Crystal	Space group	Method	Volume per atom [A^3/atom]	measured
rhombohedral Ga₂PbI₆	#146	r2SCAN+rVV10	40.4	-
orthorhombic HfCs₂Se₃	#63	r2SCAN+rVV10	36.4	-
orthorhombic NbTi₇Al₁₆O₄₀	#42	r²SCAN	10.2	-
Lu16O16TeSe7	C2/m	r2SCANh	16.4	-
Sr2YTaO6	P21/c	HSE	14.0	volume = 14.04 Å³/atom (293 K, diffraction)
tetragonal ZrO₂	#137	r²SCAN	11.3	volume = 11.16 Å³/atom (diffraction)
Pr2Al2Ge	Immm	r²SCAN	24.4	-
rhombohedral AuRe₈Ce₈Ca₇H₄₈	#160	r²SCAN	10.9	-
Pt5Ge2	C2/c	r²SCAN	16.2	-
Ag7CuCr8Zr8S32	Fmm2	r²SCAN	20.4	-
Hf14ZrMoO32	P1	r²SCAN	11.5	-
orthorhombic K₃OCl	#62	r2SCAN+rVV10	26.1	-
trigonal Cu₂RuY₃	#164	r²SCAN	20.3	-
Na2Zn3SnAs4	Cm	r²SCAN	22.5	-
orthorhombic VYB₄	#55	r²SCAN	10.0	-
monoclinic Cu₁₆GeSi₇Se₁₆S₈	#6	r2SCANh	19.6	-